{"compound": "PrSbTe", "space_group": "P4/nmm", "method": "r2SCAN", "remark": "doubtful: the cell isn't fully relaxed", "volume [Å³ per atom]": 30}
{"compound": "iron(II) iodide (FeI₂)", "system": "atomically thin sheet, two layers, parallel, I over a deeper I", "method": "rev-vdW-DF2", "lattice constant a [Å]": 3.960, "mean distance to the nearest neighbour [Å]": 2.803, "height between the outermost atoms [Å]": 9.961, "spacing of the two layers' centres [Å]": 6.716}
{"compound": "monoclinic SeSnTe", "space_group": "#12", "method": "PBE+D3(BJ)", "mean distance from Te to its 3 nearest neighbours [Å]": 3.013}
{"compound": "trigonal Cd₂EuSb₂", "space_group": "#164", "method": "RPBE", "magnetic moment [μB per atom]": 1.4, "experiment": "saturation moment per atom 1.4 μB (trigonal, single crystal, in a saturating field, 2 K, isothermal magnetisation)"}
{"compound": "Pb2Sn2S2TeSe", "space_group": "Pm", "system": "1 + 1 superlattice", "method": "mBJ", "remark": "doubtful", "electron effective mass [electron masses]": 0.23}
{"compound": "HfSTe", "system": "atomically thin sheet, two layers, parallel, Te over Hf", "method": "LDA (VWN)", "calculated band gap [eV]": 0.0}
{"compound": "trigonal Ge₂PbSi", "space_group": "#156", "method": "PBE", "density of states within about 0.4 eV of the Fermi level [states/eV per atom]": 0.153}
{"compound": "orthorhombic AsBiCoPd", "space_group": "#25", "method": "PBEsol", "formation energy [eV per atom]": -0.1}
{"compound": "rhombohedral ordered Sc₀.₅Ga₀.₅YN₂", "space_group": "#166", "method": "optB88-vdW", "electron effective mass [electron masses]": 0.32}
{"compound": "ScGaAl2O6", "space_group": "Cm", "system": "1 + 1 superlattice", "method": "PBEsol", "volume [Å³ per atom]": 11}
{"compound": "cobalt chloride (CoCl₂)", "system": "atomically thin sheet, two layers, parallel, Cl over a deeper Cl", "method": "LDA+U", "magnetic moment [μB per atom]": 1.0}
{"compound": "SeTeW", "system": "atomically thin sheet", "method": "SCAN", "remark": "doubtful", "ionization energy [eV]": 5.5}
{"compound": "trigonal MoN₂V", "space_group": "#164", "method": "MACE-MPA-0 (machine-learned potential)", "volume [Å³ per atom]": 10}
{"compound": "INNb", "system": "atomically thin sheet", "method": "LDA", "remark": "doubtful: it includes the strain energy of another functional's geometry", "formation energy [eV per atom]": -0.6}
{"compound": "cubic Cl₆CsRbSn", "space_group": "#216", "system": "1 + 1 superlattice", "method": "r2SCAN", "electron effective mass [electron masses]": 0.54}
{"compound": "monoclinic Cd₂Hg₂S₃Se₃Zn₂", "space_group": "#7", "system": "2 + 2 superlattice", "method": "Stillinger-Weber (force field)", "shear modulus (Hill average) [GPa]": 29.21, "Young's modulus (Hill average) [GPa]": 76.26}
{"compound": "orthorhombic MoNi₆Sn", "space_group": "#25", "system": "1 + 1 superlattice", "method": "PBEsol", "formation energy [eV per atom]": -0.1}
{"compound": "FeCoPd", "space_group": "P3m1", "method": "PW91", "density of states within about 0.4 eV of the Fermi level [states/eV per atom]": 1.155, "spin polarisation near the Fermi level [%]": -57.68, "largest spin moment on one atom [μB]": 2.722}
{"compound": "orthorhombic ReW₂", "space_group": "#69", "method": "TPSS", "calculated band gap [eV]": 0.0}
{"compound": "trigonal CNNbTa", "space_group": "#156", "system": "4 + 4 superlattice", "method": "PBE", "density of states within about 0.4 eV of the Fermi level [states/eV per atom]": 0.360}
{"compound": "BiSbTe₃", "system": "atomically thin sheet, two layers, parallel, Te over Te", "method": "PBEsol+D3(BJ)", "calculated band gap [eV]": 0.6}
{"compound": "rhombohedral ordered Al₀.₂₅In₀.₂₅Ga₀.₅Sb₀.₂₅As₀.₇₅", "space_group": "#160", "system": "1 + 1 superlattice", "method": "SevenNet-0+D3(BJ) (machine-learned potential)", "volume [Å³ per atom]": 25}
{"compound": "trigonal ordered WS₁.₅Se₀.₅", "space_group": "#156", "method": "PBE+D3(BJ)", "electron effective mass [electron masses]": 0.49}
{"compound": "tetragonal ordered Si₀.₅Ge₀.₅C₃", "space_group": "#115", "system": "1 + 1 superlattice", "method": "PBEsol+D3", "calculated band gap [eV]": 1.1}